DFT results

monoclinic Cd6SSe3Te2 in No. 6, tellurium-site antimony (Sb_Te) (site 1 of 2), 1/8 substitution by M08-SO (remark: doubtful: the run may have ended in a false, metastable or unconverged electronic or spin state) -> calculated max. energy gap near EF 1.338 eV, calculated highest occupied to lowest unoccupied eigenvalue gap 1.338 eV, total spin magnetic moment of the cell 3 Bohr magnetons, maximum atom-resolved spin moment 0.604 Bohr magnetons
rhombohedral SrMgS2O8 in No. 148 by HSE06 hybrid DFT -> calculated max. energy gap near EF 8.114 eV, calculated highest occupied to lowest unoccupied eigenvalue gap 8.114 eV
CsGaSe2 in C2/c, As substituting for Se, 1 in 16 by sX-LDA -> calculated max. energy gap near EF 1.379 eV, calculated highest occupied to lowest unoccupied eigenvalue gap 1.250 eV, total spin magnetic moment of the cell 1 Bohr magnetons, maximum atom-resolved spin moment 0.420 Bohr magnetons
orthorhombic GaAl5PAs5 in No. 25, neutral aluminum-on-arsenic antisite defect (Al_As) (site 5 of 5), 24-site supercell by HSE06 hybrid DFT (remark: doubtful: a hybrid seldom loses a moment, so this one has probably kept a false state from its start) -> calculated max. energy gap near EF 0.688 eV, calculated highest occupied to lowest unoccupied eigenvalue gap 0.000 eV, total spin magnetic moment of the cell 0.000 Bohr magnetons, maximum atom-resolved spin moment 0.000 Bohr magnetons
rhombohedral Sr3B2O6 in No. 167, boron-site germanium (Ge_B), 1/8 substitution by B3LYP -> calculated max. energy gap near EF 2.470 eV, calculated highest occupied to lowest unoccupied eigenvalue gap 2.265 eV, total spin magnetic moment of the cell 1 Bohr magnetons, maximum atom-resolved spin moment 0.120 Bohr magnetons
monoclinic ordered InTe0.25S0.75 in No. 6 by AK13 -> calculated max. energy gap near EF 1.691 eV, calculated highest occupied to lowest unoccupied eigenvalue gap 1.691 eV
tetragonal AgBiOSe in No. 129, neutral bismuth vacancy (V_Bi), 32-site supercell by r2SCAN meta-GGA -> calculated max. energy gap near EF 0.902 eV, calculated highest occupied to lowest unoccupied eigenvalue gap 0.000 eV [measured: undoped AgBiOSe (P4/nmm): band gap = 0.95 eV (powder, diffuse reflectance)]
Hf3TiS4Se4, P substituting for S (site 4 of 4) in a sheet, 1 in 12 by HSE06 hybrid DFT -> calculated max. energy gap near EF 0.976 eV, calculated highest occupied to lowest unoccupied eigenvalue gap 0.000 eV